First-principles data

VHfSSe3 [P3m1]
functional: r2SCAN+rVV10
net magnetic moment: 0.2 μB per atom

Co6TiSiGe5 [No. 183], at 15 GPa
functional: LDA
net magnetic moment: 0.0 μB per atom

LaMn2Li3 [No. 191], +1.2% axial strain in the [1-100] direction
functional: PBEsol
net magnetic moment: 0.0 μB per atom

LaCrGe3 [P63/mmc]
functional: PBE
net magnetic moment: 0.3 μB per atom
experiment: saturation moment per atom = 0.25 μB (hexagonal)

Li2Cr3SO8 [No. 166]
functional: PBEsol
net magnetic moment: 0.6 μB per atom

RhCo [No. 166]
functional: PBEsol
net magnetic moment: 1.1 μB per atom

MnPbSTe [No. 160]
functional: r2SCAN
remark: not the ground state
net magnetic moment: 1.2 μB per atom

MgCd2NiO4 [No. 156]
functional: r2SCAN
net magnetic moment: 0.3 μB per atom

Fe2Pt3Ni3 [No. 25], (001) plane strained biaxially by +0.8%
functional: PBEsol
net magnetic moment: 1.2 μB per atom

L12 FeNi3 [No. 221]
functional: r2SCAN
net magnetic moment: 1.3 μB per atom
experiment: saturation moment per atom = 1.22 μB (single crystal, 300 K, atomically ordered, volume magnetization)

Ni
functional: LDA
net magnetic moment: 0.6 μB per atom
experiment: saturation moment per atom = 0.62 μB (fcc)

KTiOSe [Pmm2], -0.75% biaxial strain in the (100) plane
functional: PBE
net magnetic moment: 0.2 μB per atom

Mn3AsF12 [No. 229]
functional: PBE+U
net magnetic moment: 0.9 μB per atom

MnS [No. 225]
functional: LDA
remark: not the ground state
net magnetic moment: 2.1 μB per atom

GdAu3Ge [No. 129]
functional: PBE+U
net magnetic moment: 0.0 μB per atom

Bi2TiAlO6 [No. 38], +2% axial strain in the [010] direction
functional: PBEsol
net magnetic moment: 0.1 μB per atom

SrRuO3 [I4/mcm], +3% uniaxial strain along [110], other dimensions held
functional: PBE
net magnetic moment: 0.4 μB per atom
experiment: unstrained SrRuO3 (orthorhombic distorted perovskite (GdFeO3 type), Pnma): saturation moment per atom = 0.28 μB (high-field magnetization)

Li6MnO4 [No. 137]
functional: PBE+U
net magnetic moment: 0.5 μB per atom

Sr3Ru2MnO9 [No. 186]
functional: PBE+U
net magnetic moment: 0.0 μB per atom

SnBiVO5 [P-1]
functional: PBE+U
net magnetic moment: 0.0 μB per atom

CoNi2Cu2 [No. 160]
functional: r2SCAN
net magnetic moment: 0.6 μB per atom

Pb2RuSnO6 [P4/mmm]
functional: SCAN
remark: doubtful: a missing or small moment may come from starting with too little spin, or none
net magnetic moment: 0.0 μB per atom

Be2MnCo [No. 225]
functional: PBE
net magnetic moment: 0.8 μB per atom

Fe2PtPd [No. 123], AFM, alternating (001) planes
functional: PW91
net magnetic moment: 0.0 μB per atom

β-Co
functional: revPBE
net magnetic moment: 1.6 μB per atom
experiment: saturation moment per atom = 1.7 μB (fcc, approximate value)

Li2CuO2 [No. 71]
functional: PBEsol
net magnetic moment: 0.2 μB per atom
experiment: saturation moment per atom = 0.198 μB (single crystal, in a saturating field, 1.45 K, pulsed-field magnetization to 60 T)

CeNiAs [P63/mmc]
functional: MS2
net magnetic moment: 0.2 μB per atom

Co3Ag3Sn2 [R3m]
functional: LDA
net magnetic moment: 0.4 μB per atom

Mn3Si [No. 221]
functional: PBE
net magnetic moment: 1.2 μB per atom

RuBiFe2O6 [No. 146], at 3 GPa
functional: HSE06
net magnetic moment: 0.1 μB per atom

Tl2NiAlF7 [No. 74]
functional: r2SCAN
net magnetic moment: 0.0 μB per atom

VMnB2 [No. 38]
functional: optB88-vdW
net magnetic moment: 0.3 μB per atom